1. orthorhombic MnAl6: optPBE-vdW density of electronic states g(E) within roughly 0.4 eV on either side of the Fermi level 0.346 states/eV per atom
2. Zr2PtSi2Ge (Pmn2_1), (100) slab, 4.0 Å film: DFT (PBEsol) γ_surf 1.68 J m-2
3. Hf6CN (P312): DFT (r2SCAN) isotropic aggregate V_S 2.559 km/s, Debye temperature from elastic wave velocities 325.7 K
4. MgHf5Ir6 (C2/m), iron atom occupying an iridium lattice site (next to 6 Hf, 4 Ir and 2 Mg), 1 in 12: r2SCAN+rVV10 substitution energy 1.79 eV
5. Al3B2P5 (R3m), cadmium atom occupying an aluminum lattice site (site 2 of 3), 1 in 9: DFT (r2SCAN) substitution energy 2.28 eV
6. Nb2Mo (I4/mmm), (001) surface, 19.4 Å film: MACE-MPA-0 (machine-learned potential) γ_surf 2.08 J m-2
7. Mo12PtSi3 (Pmmm), neutral molybdenum monovacancy (site 5 of 5), 32-atom cell, from the pure elements: SOGGA11 (remark: doubtful: it includes the strain energy of another functional's geometry) defect formation enthalpy ΔH_f 2.14 eV
8. Y5PdTe4, film with its surfaces parallel to the (110) planes, about 13 Å thick (on the ordered crystal's own axes), with S for the outermost Te: DFT (PBEsol) density of electronic states g(E) within roughly 0.2 eV on either side of the Fermi level 0.755 states/eV per atom
9. TaCu2Al (P4/mmm), neutral aluminum monovacancy, 32-atom cell, from the pure elements: PET-OMat-S (machine-learned potential) defect formation enthalpy ΔH_f 1.74 eV
10. PdNi5Se8 (I-4m2), neutral palladium-on-nickel antisite defect (6-fold site), 28-atom cell: DFT (r2SCAN) average outward breathing displacement of the defect's nearest neighbours 0.096 Å, largest atomic shift in the host crystal 0.113 Å
11. Rb4Mg4Bi3As (I4mm): PET-OMat-S (machine-learned potential) K_0 17 GPa
12. La2Au3Cu (Pmm2), cadmium atom occupying a gold lattice site (next to 3 Au), 1 in 12: WC density of electronic states g(E) within roughly 0.4 eV on either side of the Fermi level 0.692 states/eV per atom
13. TaSi3C4 (P3m1), boron atom occupying a carbon lattice site (site 3 of 4), 1 in 16: TPSS (remark: doubtful: it includes the strain energy of another functional's geometry) substitution energy 1.05 eV
14. La2InGaO6 (P21/c): SevenNet-l3i5 (machine-learned potential) isotropic aggregate V_S 2.973 km/s, Debye temperature from elastic wave velocities 417.6 K
15. PdTe5 (P2/m): hybrid DFT (HSE06) computed energy gap 0.00 eV
16. MgCdTe2 (C2/m), neutral magnesium-on-cadmium antisite defect, 48-atom cell, from the pure elements: GAM (remark: doubtful: it includes the strain energy of another functional's geometry) defect formation enthalpy ΔH_f -0.46 eV
17. Cs4In2SeCl9 (I4/mmm), middle pair: TASK total spin moment m_s of the cell 2 μ_B, largest on-site spin moment 0.530 μ_B
18. AgCdInS3 (Cm), (010) surface, 6.1 Å film: DFT (PBEsol) conduction band minimum below the vacuum level 4.40 eV
19. UBiTe (P4/nmm), (101) surface, 7.8 Å film: DFT-LDA electron work function 4.46 eV
20. Pb6S2SeTe3 (C2/m), (010) slab, 19.7 Å film: r2SCAN+rVV10 computed energy gap 0.65 eV
21. CsKMg2SbAs (Imm2): AM05 formation energy per atom -0.58 eV per atom
22. HfIrCu4 (F-43m), palladium atom occupying an iridium lattice site, 1 in 4: DFT (r2SCAN) density of electronic states g(E) within roughly 0.4 eV on either side of the Fermi level 0.544 states/eV per atom
23. CaNi3O4 (Pm-3n): DFT-LDA density of electronic states g(E) within roughly 0.4 eV on either side of the Fermi level 0.406 states/eV per atom
24. SbAsO3 (P2_1/c): r2SCAN+D3(BJ) mean atomic volume 16.0 Å³ per atom [experiment: volume = 16.22 Å³/atom (diffraction)]